Computed values

Crystal & Symmetry & Case & Theory & Atomic volume [Å³/atom] & expt. \\
\hline
In$_3$CuAs$_2$Se$_2$ & P$\bar{4}$m2 & - & GGA-PBEsol & 26.1 & - \\
wurtzite indium phosphide & P6$_3$mc & +2.4% uniaxial strain along [0001] & Vashishta (force field) & 26.1 & unstrained InP (F-43m): volume 25.41 Å³/atom (diffraction) \\
fcc nickel & - & - & optB88-vdW & 10.8 & volume 10.94 Å³/atom (293 K, diffraction) \\
Si$_2$GeO$_6$ & C2 & -0.5% uniaxial strain along [010] & SevenNet-0 (machine-learned potential) & 13.6 & - \\
Rb2MnSe2 & Ibam & +2.4% biaxial strain in the (100) plane & GGA-PBE & 35.2 & unstrained Rb2MnSe2 (Ibam): volume 33.13 Å³/atom (diffraction) \\
PtIrO$_4$ & Cmmm & +1% uniaxial strain along [100] & GGA-PBE & 11.2 & - \\
Sn$_2$Cu$_2$AgNi$_3$ & Pmm2 & +2.4% biaxial strain in the (001) plane & PET-OMat-S (machine-learned potential) & 14.6 & - \\
Ge$_2$STe & Pm & - & PET-MAD-S 1.6 (machine-learned potential) & 26.7 & - \\
Al$_4$PAs$_3$ & Amm2 & - & PET-OMat-S+D3(BJ) (machine-learned potential) & 22.1 & - \\
In2AsN & P-4m2 & -1% biaxial strain in the (001) plane & vdW-DF & 23.5 & - \\
VTaCu$_6$Se$_8$ & P$\bar{4}$m2 & -2% biaxial strain in the (001) plane & MACE-MPA-0 (machine-learned potential) & 22.4 & - \\
cubic Laves phase Fe$_2$Lu & - & no spin & GGA-PBE & 14.5 & - \\